DFT results

According to an estimate of Ce³⁺'s light (r2SCAN+U ΔSCF and a learned potential's force constants), Sr3B2S6 (C2/c) has an estimated ΔE_Stokes(Ce³⁺) of 0.20 eV and an estimated FWHM of each of the two Ce³⁺ emission bands at 300 K of 174 meV.
According to an estimate of Ce³⁺'s light (PBEsol ΔSCF and a learned potential's force constants), aragonite-type SrCO3 has an estimated ΔE_Stokes(Ce³⁺) of 0.31 eV and an estimated FWHM of each of the two Ce³⁺ emission bands at 300 K of 227 meV.
According to an estimate of Ce³⁺'s light (r2SCAN+U ΔSCF and a learned potential's force constants), HeSr3Al2O6 (#139) has an estimated ΔE_Stokes(Ce³⁺) of 0.35 eV and an estimated FWHM of each of the two Ce³⁺ emission bands at 300 K of 245 meV.
According to an estimate of Ce³⁺'s light (r2SCAN+U ΔSCF and a learned potential's force constants), LiSr4B3N6 (#229) has an estimated ΔE_Stokes(Ce³⁺) of 0.26 eV and an estimated FWHM of each of the two Ce³⁺ emission bands at 300 K of 214 meV.
According to an estimate of Ce³⁺'s light (r2SCAN+U ΔSCF and a learned potential's force constants), Sr3Ga3Ge2NbO14 (P321) has an estimated ΔE_Stokes(Ce³⁺) of 0.42 eV and an estimated FWHM of each of the two Ce³⁺ emission bands at 300 K of 262 meV.
According to an estimate of Ce³⁺'s light (PBEsol ΔSCF and a learned potential's force constants), Sr3Al2O6 (#148) has an estimated ΔE_Stokes(Ce³⁺) of 0.33 eV and an estimated FWHM of each of the two Ce³⁺ emission bands at 300 K of 242 meV.
According to an estimate of Ce³⁺'s light (r2SCAN+U ΔSCF and a learned potential's force constants), Ca2AlO3Cl (#129) has an estimated ΔE_Stokes(Ce³⁺) of 0.42 eV and an estimated FWHM of each of the two Ce³⁺ emission bands at 300 K of 265 meV.
According to an estimate of Ce³⁺'s light (r2SCAN+U ΔSCF and a learned potential's force constants), Ba3Sc(CO3)F7 (Cmcm) has an estimated ΔE_Stokes(Ce³⁺) of 0.22 eV and an estimated FWHM of each of the two Ce³⁺ emission bands at 300 K of 190 meV.
At the an estimate of Ce³⁺'s light (r2SCAN+U ΔSCF and a learned potential's force constants) level, LaOBr (#129) shows an estimated ΔE_Stokes(Ce³⁺) of 0.20 eV and an estimated FWHM of each of the two Ce³⁺ emission bands at 300 K of 183 meV.
At the an estimate of Ce³⁺'s light (r2SCAN+U ΔSCF and a learned potential's force constants) level, Ba2Nb2O7 (#12) shows an estimated ΔE_Stokes(Ce³⁺) of 0.58 eV and an estimated FWHM of each of the two Ce³⁺ emission bands at 300 K of 315 meV.
At the an estimate of Ce³⁺'s light (r2SCAN+U ΔSCF and a learned potential's force constants) level, SrMgP3O2N5 (#14) shows an estimated ΔE_Stokes(Ce³⁺) of 0.22 eV and an estimated FWHM of each of the two Ce³⁺ emission bands at 300 K of 193 meV.
At the an estimate of Ce³⁺'s light (r2SCAN+U ΔSCF and a learned potential's force constants) level, Ba2LuSbO6 (Fm-3m) shows an estimated ΔE_Stokes(Ce³⁺) of 0.20 eV and an estimated FWHM of each of the two Ce³⁺ emission bands at 300 K of 188 meV.